Task: estimate the PBE+D3(BJ) result for ReMoSSe3 (P3m1, trigonal) (pressure: 2 GPa).
Answer: mean atomic volume 18.2 Å³ per atom

Task: estimate the PBEsol result for Cr2Hg4As3I3 (Pm, monoclinic) (under biaxial strain of -1.5% in the (100) plane).
Answer: mean atomic volume 29.7 Å³ per atom

Task: estimate the SevenNet-l3i5 (machine-learned potential) result for alpha-Ga (under biaxial strain of +3.6% in the (100) plane).
Answer: mean atomic volume 20.7 Å³ per atom
Experimentally, unstrained Ga (Cmce) has a volume of 19.47 Å³/atom (diffraction).

Q: What does Stillinger-Weber (force field) give for Cd5S3Se2 (R3m) (+1.5% uniaxial strain along [0001])?
A: The mean atomic volume is 26.2 Å³ per atom.

Q: What does PBEsol give for GaNaSe2 (I-42d, tetragonal)?
A: The mean atomic volume is 26.1 Å³ per atom.

Task: estimate the SevenNet-l3i5 (machine-learned potential) result for Ti2ZrHfN4 (Pmmm, orthorhombic).
Answer: mean atomic volume 10.9 Å³ per atom

Task: estimate the LDA result for wurtzite CdS (P6_3mc, hexagonal).
Answer: mean atomic volume 23.9 Å³ per atom
In experiments on it, the volume is 25.12 Å³/atom (diffraction).

Task: estimate the r2SCAN result for orthorhombic FeS2.
Answer: mean atomic volume 13.5 Å³ per atom
Experimentally, it has a volume of 13.61 Å³/atom (diffraction).

Q: What does PBEsol give for RuV2CoO6 (R3, rhombohedral) (remark: doubtful)?
A: The mean atomic volume is 9.4 Å³ per atom.

Task: estimate the MACE-MPA-0 (machine-learned potential) result for ordered Zr0.125Ti0.875Si (Pmmm, orthorhombic).
Answer: mean atomic volume 14.9 Å³ per atom

Task: estimate the rev-vdW-DF2 result for 6H-SiC (P6_3mc, hexagonal).
Answer: mean atomic volume 10.4 Å³ per atom
Measurements on it find a volume of 10.36 Å³/atom (6-layer polytype, diffraction).

Task: estimate the PBE result for ordered PtGe0.5Si0.5 (Pmn2_1, orthorhombic) (under biaxial strain of -1.5% in the (010) plane).
Answer: mean atomic volume 15.9 Å³ per atom

Q: What does MACE-MPA-0 (machine-learned potential) give for spinel ZnGa2O4 (Fd-3m, cubic)?
A: The mean atomic volume is 10.8 Å³ per atom.

Task: estimate the PBEsol result for Ni3Nb (I4/mmm, tetragonal) (pressure: 6 GPa).
Answer: mean atomic volume 11.6 Å³ per atom
Experimentally, Ni3Nb (I4/mmm) at ambient pressure has a volume of 12.14 Å³/atom (diffraction).

Task: estimate the PBEsol result for Ga2CS (P3m1, trigonal) (remark: doubtful).
Answer: mean atomic volume 15.8 Å³ per atom

Q: What does PET-MAD-S 1.6 (machine-learned potential) give for ZrNb2Si2Ge (Cmmm) (at 15 GPa)?
A: The mean atomic volume is 15.4 Å³ per atom.

Q: What does PET-MAD-S 1.6 (machine-learned potential) give for α-Ti?
A: The mean atomic volume is 17.4 Å³ per atom.
When it is measured, the volume is 17.66 Å³/atom (diffraction).

Task: estimate the vdW-DF2 result for BiLiO2 (P4mm, tetragonal) (under biaxial strain of +4.5% in the (100) plane).
Answer: mean atomic volume 16.4 Å³ per atom
In experiments on unstrained BiLiO2 (Ibam), the volume is 14.51 Å³/atom (diffraction).

Q: What does PBEsol give for ordered Ga0.5Al0.5N (P3m1, trigonal)?
A: The mean atomic volume is 10.9 Å³ per atom.

Q: What does Stillinger-Weber (force field) give for Hg2CdZnS2Te2 (P3m1, trigonal) (under biaxial strain of -2% in the (0001) plane)?
A: The mean atomic volume is 27.2 Å³ per atom.

Q: What does MACE-MPA-0 (machine-learned potential) give for MgCdZn4O6 (P2/m) (+1.6% biaxial strain in the (001) plane)?
A: The mean atomic volume is 10.9 Å³ per atom.

Task: estimate the GFN1-xTB (tight binding) result for TiO2 (Pnma, orthorhombic) (under biaxial strain of +3% in the (001) plane) (remark: doubtful: it relaxed to a cell whose proportions differ from the given one's by over 8%).
Answer: mean atomic volume 14.9 Å³ per atom
In the lab, unstrained TiO2 (P42/mnm) shows a volume of 10.40 Å³/atom (diffraction).

Q: What does PET-MAD-S 1.6 (machine-learned potential) give for SrAu4CTe (R3m)?
A: The mean atomic volume is 21.7 Å³ per atom.

Task: estimate the rev-vdW-DF2 result for GeF2 (Pnma, orthorhombic).
Answer: mean atomic volume 16.0 Å³ per atom
In experiments on GeF2 (P212121), the volume is 16.73 Å³/atom (diffraction).

Q: What does PET-OMat-S (machine-learned potential) give for Fe2KSe3 (Cmcm, orthorhombic)?
A: The mean atomic volume is 25.3 Å³ per atom.

Q: What does PBEsol give for NbAs (I41md) (+1.2% uniaxial strain along [001])?
A: The mean atomic volume is 17.2 Å³ per atom.
In the lab, unstrained NbAs (I41md) shows a volume of 17.39 Å³/atom (diffraction).

Task: estimate the non-SCC DFTB (tight binding) result for SiO2 (Ima2, orthorhombic) (under biaxial strain of +1.5% in the (001) plane).
Answer: mean atomic volume 17.3 Å³ per atom
As measured, unstrained SiO2 (P3221) has a volume of 12.56 Å³/atom (298 K, diffraction).

Q: What does LDA give for beta-GaSe (P63/mmc) (at 1 GPa)?
A: The mean atomic volume is 22.9 Å³ per atom.
Experimentally, GaSe (P63/mmc) at ambient pressure has a volume of 24.13 Å³/atom (diffraction).

Q: What does PBEsol give for BaB6 (Pm-3m, cubic) (under biaxial strain of -1.2% in the (110) plane)?
A: The mean atomic volume is 10.7 Å³ per atom.
As measured, unstrained BaB6 (Pm-3m) has a volume of 11.11 Å³/atom (diffraction).

Task: estimate the PBE result for MnCuO2 (P-1, triclinic) (+1.5% axial strain in the [001] direction).
Answer: mean atomic volume 11.9 Å³ per atom
Measurements on unstrained MnCuO2 (C2/m) find a volume of 11.38 Å³/atom (diffraction).

Q: What does r2SCAN give for MoPb2O5 (C2/m, monoclinic) (-1% axial strain in the [010] direction)?
A: The mean atomic volume is 17.4 Å³ per atom.
Measurements on unstrained MoPb2O5 (C2/m) find a volume of 17.19 Å³/atom (293 K, diffraction).

Task: estimate the MACE-MPA-0 (machine-learned potential) result for Al2GaInAsSb3 (Pm, monoclinic) (+2% axial strain in the [010] direction).
Answer: mean atomic volume 29.9 Å³ per atom